r2SCAN+rVV10 predicts that Sr3LaSbTe3 (No. 123) has a shear modulus of 26 GPa and a Young's modulus of 65 GPa.

Experimentally, Cu2S (P43212) has a volume of 15.02 Å³/atom (diffraction). HSE06+D3 gives Cu2S (dicopper sulfide) (No. 194) a volume of 14 Å³ per atom.

DFT-r2SCAN predicts that Y9Hf10N20 (P-1) has a bulk modulus of 214 GPa.

DFT-r2SCAN predicts that NaCa5Nb6O19 (No. 4) has a density of 4.55 g/cm³, an energy above competing phases of 23 meV/atom, a cohesive energy of 6.43 eV/atom and a states at Fermi level of 0.19 per eV per atom.

DFT-r2SCAN gives the (102) surface of MgTiPt2 (Pmmn) a surface energy of 1.6 J/m².

DFT-r2SCAN predicts that AgCr2F7 (No. 15) has a volume of 13 Å³ per atom.

DFT-r2SCAN gives Ba2CdHfO5 (Pmma) a net magnetic moment of 0.0 μB per atom.

DFT-r2SCAN predicts that YCdTiO4F (No. 62) has a density of 5.03 g/cm³, an energy above competing phases of 69 meV/atom and a cohesive energy of 5.87 eV/atom.

DFT-HSE06 gives ZnAl2P4H4 (No. 82) (carriers: holes) a hole mass in HSE06, in the lightest direction of 0.74 mₑ, a hole mass in HSE06, in the heaviest direction of 0.90 mₑ, an assured density-of-states mass of the holes in HSE06 of 1.49 mₑ, a complexity factor of the holes in HSE06 of 3.1, an assured complexity factor of the holes in HSE06 of 2.6 and a least vertical distance from the holes' band to the next, near its edge, in HSE06 of 0.03 eV.

DFT-r2SCAN predicts that SrAl4O7 (strontium dialuminate) (No. 176) has a shear modulus of 95 GPa and a Young's modulus of 240 GPa.

G0W0@r2SCAN predicts that SnGeO2F4 (No. 14) has a computed band gap by G0W0 of 5.08 eV.

DFT-r2SCAN predicts that RuZn2H6 (Fm-3m) has a density of 5.87 g/cm³ and a cohesive energy of 2.54 eV/atom.

DFT-PBEsol gives a (001)-oriented TaZnGa2 surface (No. 65) a work function of 3.7 eV.

HSE06+D3 predicts that Zn3Ga8O3N8HF (No. 36) has a volume of 11 Å³ per atom.

DFT-r2SCAN predicts that Pt4Cu5Zn (P4/m) has a volume of 13 Å³ per atom.

r2SCAN+rVV10 gives ordered CdTe0.8Se0.2 (No. 156) a bulk modulus of 44 GPa.

DFT-r2SCAN gives Rh6PdHg3Ga6 (No. 123) a net magnetic moment of 0.0 μB per atom.

r2SCAN+U (on a learned potential's structures, which DFT didn't relax again where its forces were small, with any size correction from that potential's own relaxations) predicts that γ-lithium iron dioxide (ion: O, by: vacancy, directions: 1) (remark: here with no correction for the supercell's size) has a migration barrier for O by vacancies along the easiest path of 0.96 eV.

DFT-r2SCAN gives Na2MgGeO4 (Pc) a bulk modulus of 74 GPa.

r2SCAN+rVV10 predicts that Mo13N24 (No. 187) has a net magnetic moment of 0.0 μB per atom.

DFT-r2SCAN predicts that Hf2WC3 (No. 71) has a shear modulus of 212 GPa and a Young's modulus of 512 GPa.

DFT-r2SCAN predicts that Sc6Ta3C8Br (No. 162) has a shear modulus of 148 GPa and a Young's modulus of 355 GPa.

DFT-r2SCAN gives Ir2Sn4GeSi (No. 4) a volume of 21 Å³ per atom.

DFT-r2SCAN gives TaMo5HTe8 (No. 2) a density of 7.49 g/cm³, an energy above competing phases of 32 meV/atom, a cohesive energy of 4.08 eV/atom and a states at Fermi level of 0.50 per eV per atom.